Q: What does PW91 give for defect chalcopyrite In2ZnSe4 ((001) biaxial strain, ε = -2%)?
A: The calculated smallest direct gap is 0.909 eV.
Experiment gives unstrained In2ZnSe4 (thiogallate, I-4) a smallest direct gap of 1.82 eV (300 K, optical).

Task: estimate the DFT-PBE result for ScKO2 (No. 166) (-1.5% [1-100] uniaxial strain).
Answer: calculated smallest direct gap 4.132 eV

Task: estimate the LAK result for CrMoLi4O8 (No. 38).
Answer: calculated smallest direct gap 3.167 eV

Q: What does DFT-PBE give for SnSi7Ge8 (No. 115) (at 2 gigapascals)?
A: The calculated smallest direct gap is 0.304 eV.

Q: What does DFT (LDA) give for NaI (No. 221)?
A: The calculated smallest direct gap is 2.381 eV.
In the lab, NaI (Fm-3m) shows a band gap of 5.9 eV (at an uncertain temperature).

Task: estimate the DFT-PBE result for In4ZnMgO8 (No. 216).
Answer: calculated smallest direct gap 1.533 eV

Task: estimate the DFT-HSE06 result for a nanosheet of PtSe2 (in-plane uniaxial ε = -2.4%, ⊥ shortest lattice translation).
Answer: calculated smallest direct gap 2.209 eV

Q: What does GW (G₀W₀@PBE) give for GaInS2 (No. 187)?
A: The calculated smallest direct gap is 1.889 eV.

Task: estimate the DFT-PBEsol result for SnSi3O8 (No. 115).
Answer: calculated smallest direct gap 3.576 eV

Q: What does DFT-PBE give for Si5GeN8 (Pm)?
A: The calculated smallest direct gap is 4.075 eV.

Q: What does DFT-HSE06 give for PbCaZr2O6 (P4/mmm)?
A: The calculated smallest direct gap is 4.138 eV.

Task: estimate the DFT-PBE result for MoW2O9 (No. 164) (-0.8% [0001] uniaxial strain).
Answer: calculated smallest direct gap 0.471 eV